Simulation summary

With HISS, we obtain for Na₂BeSiSe₄ (space group I-4) a theoretical HISS band gap of 4.16 eV and a theoretical difference between the lowest direct and fundamental band gaps (E_dir − E_g) in HISS of 0.00 eV.
With HISS, we obtain for calcite-type InBO₃ (space group R-3c) a theoretical HISS band gap of 5.81 eV and a theoretical difference between the lowest direct and fundamental band gaps (E_dir − E_g) in HISS of 0.54 eV. When it is measured, the band gap is 5.4 eV (powder).
Calculations on GaOF (space group Pnma) with HISS yield a theoretical HISS band gap of 6.26 eV and a theoretical difference between the lowest direct and fundamental band gaps (E_dir − E_g) in HISS of 0.00 eV.
With HISS, we obtain for BeIn2SiO6 (space group P21/c) a theoretical HISS band gap of 5.21 eV and a theoretical difference between the lowest direct and fundamental band gaps (E_dir − E_g) in HISS of 0.00 eV.
With HISS, we obtain for Tl₂GeO₃ (space group P2₁2₁2₁) a theoretical HISS band gap of 2.64 eV and a theoretical difference between the lowest direct and fundamental band gaps (E_dir − E_g) in HISS of 0.01 eV.
Calculations on LiCaMg₃N₃ (space group R3m) with HISS yield a theoretical HISS band gap of 4.09 eV and a theoretical difference between the lowest direct and fundamental band gaps (E_dir − E_g) in HISS of 0.00 eV.
With HISS, we obtain for CdIn₂SiP₄ (space group I-42m) a theoretical HISS band gap of 2.54 eV and a theoretical difference between the lowest direct and fundamental band gaps (E_dir − E_g) in HISS of 0.00 eV.
With HISS, we obtain for MgB2N2 (space group R-3m) a theoretical HISS band gap of 3.72 eV and a theoretical difference between the lowest direct and fundamental band gaps (E_dir − E_g) in HISS of 2.71 eV.
With HISS, we obtain for ordered Mg₀.₈Cd₀.₂O (space group C2/m) a theoretical HISS band gap of 5.50 eV and a theoretical difference between the lowest direct and fundamental band gaps (E_dir − E_g) in HISS of 0.51 eV.
With HISS, we obtain for Sr₂₃HgSi₈O₄₀ (space group P2) a theoretical HISS band gap of 4.94 eV.
With HISS, we obtain for Lu₂Zn₄HfO₄S₅ (space group I-4m2) a theoretical HISS band gap of 4.27 eV and a theoretical difference between the lowest direct and fundamental band gaps (E_dir − E_g) in HISS of 0.05 eV.
With HISS, we obtain for Lu2Zn6Th2O6S7 (space group P-4m2) a theoretical HISS band gap of 4.00 eV and a theoretical difference between the lowest direct and fundamental band gaps (E_dir − E_g) in HISS of 0.03 eV.
Calculations on CdGeN₂ (space group I-42d) with HISS yield a theoretical HISS band gap of 2.79 eV and a theoretical difference between the lowest direct and fundamental band gaps (E_dir − E_g) in HISS of 0.00 eV.
With HISS, we obtain for Ba₁₉Se₂₁ (space group C2/m) a theoretical HISS band gap of 2.01 eV and a theoretical difference between the lowest direct and fundamental band gaps (E_dir − E_g) in HISS of 0.33 eV.
With HISS, we obtain for MgTe (space group F-43m) a theoretical HISS band gap of 3.72 eV and a theoretical difference between the lowest direct and fundamental band gaps (E_dir − E_g) in HISS of 0.00 eV. As measured, MgTe (F-43m) has a band gap of 3.67 eV (2 K).
Calculations on Ba18Y11BiMo6O54 (space group P-1) with HISS yield a theoretical HISS band gap of 1.42 eV.
Calculations on Mg7Zn5O12 (space group P4/mmm) with HISS yield a theoretical HISS band gap of 4.81 eV and a theoretical difference between the lowest direct and fundamental band gaps (E_dir − E_g) in HISS of 1.21 eV.